DFT results

With r2SCAN, we obtain for the Sc₅RhGa₄(110) surface in P4/mmm, no. 123 (thickness t = 4.7 Å) a computed bandgap of 0.0 eV.

Calculations on a (101) surface slab of Pt₄Au (~10 Å slab cut parallel to {531} of the cubic parent structure, with Cu occupying the outermost Pt sites) with PBEsol yield a computed bandgap of 0.0 eV.

With r2SCAN+D3(BJ)-ATM, we obtain for the (100) surface of Cs2UO4 in I4/mmm (6.6 Å film) a computed bandgap of 0.7 eV.

Calculations on a (110) film of ZrO2 (about 7 Å thick, with Se for the outermost O) with HSE12s yield a computed bandgap of 0.2 eV.

With vdW-DF, we obtain for the Mg₂Sc₂Ag₃(0001) surface in R3̄m, no. 166 (thickness t = 21.3 Å) a computed bandgap of 0.0 eV.

With optB88-vdW, we obtain for the Sc₂ZrZn(110) surface in P4/mmm, no. 123 (thickness t = 4.5 Å) a computed bandgap of 0.0 eV.

With WC, we obtain for the (110) surface of Pb2SeTe in P2/m (11.5 Å film) a computed bandgap of 0.6 eV. Experiment gives bulk PbSe0.5Te0.5 (alloy, Fm-3m) a band gap of 0.3 eV (300 K, optical gap).

With HSE12s+SOC, we obtain for the Zn₄S₃Te(112̄0) surface in R3m, no. 160 (thickness t = 3.9 Å) a computed bandgap of 3.7 eV.

Calculations on dibarium trisilicate (Ba₂Si₃O₈) in P2₁/c, no. 14 with HSE06 yield a computed bandgap of 6.3 eV.

With mBEEF, we obtain for the Au₃In₄Sb₂(010) surface in Immm, no. 71 (thickness t = 4.7 Å) a computed bandgap of 0.0 eV.

With r2SCAN, we obtain for the HgZn₂S₃(010) surface in Fdd2, no. 43 (thickness t = 17.6 Å) a computed bandgap of 1.7 eV.

Calculations on a (100) surface slab of CaPd₄In₂ (slab thickness of about 8 Å, indexed in the ordered cell, In atoms nearest the surface replaced with Pb) with HSE06 yield a computed bandgap of 0.0 eV.

With HISS, we obtain for the SrCuPtGe₂(100) surface in I4̄m2, no. 119 (thickness t = 12.9 Å) a computed bandgap of 0.0 eV.

Calculations on NaLi7O8 in Imm2 with DD-r2SCANH yield a computed bandgap of 7.8 eV.

With HISS, we obtain for the Ba₂PtGa(112̄0) surface in R3m, no. 160 (thickness t = 4.5 Å) a computed bandgap of 0.0 eV.

With rev-vdW-DF2, we obtain for the Ba₂Y₂Bi₂S(100) surface in I4/mmm, no. 139 (thickness t = 7.7 Å) a computed bandgap of 0.0 eV.